| Formula | Symmetry | Case | measured | Functional | Remark | Result |
|---|---|---|---|---|---|---|
| Zr3NbN4 | Pm-3m | - | - | r²SCAN | - | density of states within about 0.2 eV of the Fermi energy 0.405 states/eV per atom; Voigt–Reuss–Hill shear modulus 154.2 GPa; E_VRH 390.1 GPa; second-order elastic constant C11 600.6 GPa; second-order elastic constant C12 114.3 GPa; second-order elastic constant C44 112.8 GPa |
| Ag2InGaTe4 | I-4 | at 4 GPa | AgGa0.5In0.5Te2 (alloy, I-42d): band gap = 1.14 eV (film, optical absorption) | r²SCAN | - | calculated band gap 0.90 eV |
| MnCoSi4 | P4/mmm | - | - | HSE06 | - | net spin moment 0.26 μB per atom |
| CaF2 | Fm-3m | - | band gap = 12.2 eV (fluorite, low temperature) | B3PW91 | - | calculated band gap 9.72 eV |
| Zr2CN | P3m1 | on the lattice of Ti2CN | - | HSE06 | - | density of states within about 0.4 eV of the Fermi energy 0.163 states/eV per atom |
| YTaAs | I4/mmm | - | - | BEEF-vdW | doubtful | density of states within about 0.4 eV of the Fermi energy 0.611 states/eV per atom |
| MAX-phase Nb2GaC | - | +2.4% biaxial strain in the (10-10) plane, other dimensions held | - | CHGNet 0.3.0 (machine-learned potential) | without LO-TO splitting | ω_max(Γ) 421 cm^-1 |
| PbSi2CGe2 | Imm2 | - | - | PET-MAD-S 1.6 (machine-learned potential) | - | wavenumber of the lowest-lying optical phonon at the Brillouin zone centre (negative if imaginary) 40.82 cm^-1 |
| CuTl3Sb2Te2 | P-4m2 | - | - | HSE06 | - | enthalpy of formation -0.07 eV/atom |
| SrRhFeB2 | I-4m2 | - | - | PBEsol | - | density of states within about 0.2 eV of the Fermi energy 0.683 states/eV per atom; Voigt–Reuss–Hill shear modulus 53.41 GPa; E_VRH 133.8 GPa; second-order elastic constant C11 194.7 GPa; second-order elastic constant C12 51.32 GPa; second-order elastic constant C13 49.19 GPa |
| In3AlSb3As | Cm | - | - | HSE06 | - | enthalpy of formation -0.27 eV/atom |
| ZnCuSb2 | Amm2 | - | - | PET-OMat-S (machine-learned potential) | - | V/N 22.8 Å³ per atom |